Calculated properties

PBEsol gives R8 elemental silicon (remark: doubtful) an elastic Debye temperature of 624.8 K. When Si (Fd-3m) is measured, the Debye temperature is 645 K (compiled low-temperature limit).
PBE predicts that Al1 In3 P2 Sb2 in Cmm2 (at 3 GPa) has a theoretical smallest direct gap of 0.336 eV.
PBEsol predicts that Ge1 O6 Sr2 Zr1 in Fm$\bar{3}$m (constrained to the Sr$_2$ZrSnO$_6$ lattice) has a theoretical smallest direct gap of 3.384 eV.
PBEsol predicts that barium zirconium titanium oxide (Ba$_2$ZrTiO$_6$) in P4/mmm has a volume of 13.7 Å³ per atom.